Calculated properties

crystal & space group & case & method & remark & result & lab value \\
\hline
monoclinic BiSbAlS₄Br & Cm, no. 8 & (001)-plane biaxial strain: -2.4% & r2SCAN+D3(BJ) & - & a 11.76 Å; lattice parameter b 3.637 Å; lattice parameter c 9.630 Å; mass per unit volume 5.102 g/cm^3; average nearest-neighbour interatomic distance 2.537 Å; shortest Al nearest-neighbour distance 2.395 Å & - \\
monoclinic CoZr₂Si₂ & C2/m, no. 12 & under uniaxial strain of +0.8% in the [010] direction & r2SCAN & without LO-TO splitting & ω_max(Γ) 416 cm-1 & - \\
tetragonal MoTiN & P4/mmm, no. 123 & - & LDA & - & E_f -1.17 eV atom⁻¹ & - \\
hexagonal Be & P6₃/mmc, no. 194 & applied [0001]–[112̄0] shear of +3.6% & PBEsol & - & computed band gap Eg 0.00 eV & unstrained Be (P63/mmc): band gap 0 eV (a metal, no gap) \\
rhombohedral Al₃Ga₃InP₇ & R3m, no. 160 & - & PET-OMAD-S (machine-learned potential) & - & VRH shear modulus G 40.90 GPa; aggregate Young's modulus Y (VRH) 104.4 GPa; second-order elastic constant C11 139.9 GPa; second-order elastic constant C12 49.83 GPa; second-order elastic constant C13 41.51 GPa; second-order elastic constant C33 153.6 GPa & - \\
monoclinic TaWGeSi₃ & Cm, no. 8 & - & PBEsol & - & vL (polycrystal) 6.436 km s⁻¹; vt (polycrystal) 4.014 km s⁻¹; ΘD (elastic) 543.3 K & - \\
orthorhombic ZnPtHf & Cmcm, no. 63 & - & PBEsol & - & electron-phonon resistivity at 300 K 32.8 μΩ·cm & - \\
PdRhO₂ delafossite & - & under uniaxial strain of -1% in the [112̄0] direction & r2SCAN & - & lattice parameter c 18.13 Å; mass per unit volume 8.356 g/cm^3; average nearest-neighbour interatomic distance 2.005 Å; shortest O nearest-neighbour distance 1.998 Å; longest O–neighbour distance in the first coordination sphere 2.028 Å; average transverse strain 0.317 % & unstrained PdRhO2 (R-3m): a = 3.024, c = 18.096 Å (295 K, powder X-ray diffraction) \\
stannite Cu2HgSiTe4 & I-42m & - & r2SCAN & doubtful & mean κ_lat (T = 300 K) 2.689 W m⁻¹ K⁻¹; κL (⊥ c, 300 K) 2.885 W m⁻¹ K⁻¹; average lattice thermal conductivity of the isotopically pure crystal at room temperature 2.719 W m⁻¹ K⁻¹ & - \\
orthorhombic VZr₃N₄ & Pmm2, no. 25 & in the Zr₃TiN₄ lattice & AM05 & - & N(E) within ~0.2 eV of EF 0.505 states/eV per atom & - \\
cubic MoTa₂Ti & Fm3̄m, no. 225 & - & PBEsol & - & lowest Γ-point phonon frequency excluding acoustic modes (imaginary reported as negative) 116.4 cm-1; λ 1.007; electron mean free path (EMFP) at room temperature 2.433 nm & - \\
hexagonal NaCsTe & P6̄m2, no. 187 & - & HSE06 & - & conduction-band effective mass 0.26 m0 & - \\